First-principles data

Q: What does LDA give for Mg4ZnS5 [R3m]?
A: The computed band gap E_g is 2.46 eV.

Q: What does r²SCAN+SOC give for Cs2KRuH6 [Fm-3m]?
A: The DOS near E_F (about ±0.2 eV) is 0.731 states/eV per atom, the highest spin moment of any atom is 0.948 Bohr magnetons and the maximum absolute local orbital moment is 0.336 Bohr magnetons.

Task: estimate the r²SCANh+SOC result for LaTaO4 [I41/a] (+3.6% (001) biaxial strain, out-of-plane dimension fixed).
Answer: computed lowest direct bandgap 6.141 eV, E(ε) − E(0) 32.91 meV per atom and mean biaxial stress (tension positive) 9.363 GPa

Q: What does HSE06 give for BaVNiP2 [I-4m2]?
A: The magnetic moment per atom is 0.21 μB/atom.

Task: estimate the WC result for Zr2MoMg [P4/mmm].
Answer: DOS near E_F (about ±0.2 eV) 0.968 states/eV per atom and mean Fermi velocity ⟨v_F⟩ 3.174 10⁵ m/s

Q: What does PBEsol give for MgSc2SiO6 [R3]?
A: The static relative permittivity is 15.2.

Task: estimate the HSE06 result for SrPbSO6 [P312] (remark: doubtful: it includes the strain energy of another functional's geometry).
Answer: E_f -1.29 eV atom⁻¹

Q: What does r2SCAN give for rock-salt GaTe [Fm-3m] (-3% uniaxial strain along [111], other dimensions held) (remark: without LO-TO splitting)?
A: The highest Γ-point phonon frequency is 91 cm-1.
When unstrained GaTe (monoclinic layered, C2/m) is measured, the highest zone-centre phonon is 283 cm⁻¹ (single crystal, 300 K, micro-Raman).

Q: What does HSE06 give for Mg2Ir3Sb [P-3m1]?
A: The lowest optical-branch frequency at the BZ center (negative for an imaginary mode) is 112.7 cm-1.

Task: estimate the r2SCAN result for Zn6S5O [Pm].
Answer: lowest optical-branch frequency at the BZ center (negative for an imaginary mode) 60.46 cm-1

Task: estimate the PBEsol result for Na2BiInTe4 [P2/m].
Answer: volume per atom 30.9 Å³ per atom

Q: What does LDA give for Cs2Y2MgCdSe6 [Amm2] (remark: doubtful: it includes the strain energy of another functional's geometry)?
A: The E_f is -1.57 eV atom⁻¹.

Q: What does LDA give for Al5GaTe6 [Cm] (remark: doubtful)?
A: The CBM effective mass is 0.22 m_0.

Task: estimate the PBEsol result for RaPdF6 [R-3m].
Answer: volume per atom 15.1 Å³ per atom

Task: estimate the r2SCAN result for AgMg2AlTe4 [I-42m] (under an applied pressure of 1.5 GPa).
Answer: static relative permittivity 8.0

Q: What does PBEsol give for NaCuHgHfSSe3 [P1]?
A: The transverse sound velocity v_t of the polycrystalline aggregate is 1.264 km s⁻¹ and the Debye temperature from elastic wave velocities is 144.3 K.

Q: What does BLYP give for SnSi3Ge4 [R3m]?
A: The volume per atom is 25.4 Å³ per atom.

Q: What does r²SCAN+D3(BJ) give for BrF3 [Cmc21]?
A: The lowest optical-branch frequency at the BZ center (negative for an imaginary mode) is 69.34 cm-1.

Task: estimate the PBEsol result for W3MoSe2Te6 [P3m1] (+1.2% uniaxial deformation along [1-100]).
Answer: computed lowest direct bandgap 0.321 eV

Task: estimate the r²SCAN+rVV10 result for Si2S3 [R-3m].
Answer: lowest optical-branch frequency at the BZ center (negative for an imaginary mode) 112.7 cm-1

Q: What does BLYP give for NbTa2Mo [F-43m]?
A: The DOS near E_F (about ±0.2 eV) is 1.173 states/eV per atom and the mean Fermi velocity ⟨v_F⟩ is 5.505 10⁵ m/s.

Task: estimate the HSE12 result for Sr3NF3 [Pm-3m].
Answer: computed lowest direct bandgap 2.584 eV

Q: What does r2SCAN give for SnCd3STe3 [Pm]?
A: The Debye temperature from elastic wave velocities is 156.7 K.

Task: estimate the r²SCAN+SOC result for KRbCrH5 [Pmmm] (remark: not the ground state; doubtful: it includes the strain energy of another functional's geometry).
Answer: formation energy referenced to the P4/mmm phases of Rb2CrH5 and K2CrH5 -0.039 meV per atom

Q: What does HSE06 give for Mg2Cd4SeS3Te2 [P1]?
A: The computed band gap E_g is 2.02 eV.

Q: What does PBEsol give for ScAgGa [P-6m2]?
A: The DOS near E_F (about ±0.2 eV) is 0.726 states/eV per atom, the mean Fermi velocity ⟨v_F⟩ is 4.320 10⁵ m/s, the Hill-averaged shear modulus G_H is 51.26 GPa, the modulus of elasticity (Hill average) is 130.6 GPa, the elastic stiffness constant C11 is 199.0 GPa and the elastic stiffness constant C12 is 77.47 GPa.

Q: What does HISS give for Ge5C [P21] (remark: doubtful: it relaxed to a cell whose proportions differ from the given one's by over 8%)?
A: The computed band gap E_g is 0.00 eV.

Q: What does r2SCAN give for Sc3NiCu2 [Cmmm] (at 4 GPa)?
A: The distance from nickel to the furthest atom in its first coordination sphere is 2.747 Å and the ΔV/V is -3.579 %.

Q: What does r2SCAN give for SiGe [Iba2]?
A: The E_f is 0.19 eV atom⁻¹.

Task: estimate the PBEsol result for Li3NbO4 [I4/mmm].
Answer: computed band gap E_g 1.18 eV

Task: estimate the r²SCAN+rVV10 result for ZrIrAl [P63/mmc].
Answer: E_f -0.79 eV atom⁻¹

Q: What does LDA give for ScAu2Sn [P4/mmm]?
A: The E_f is -0.58 eV atom⁻¹.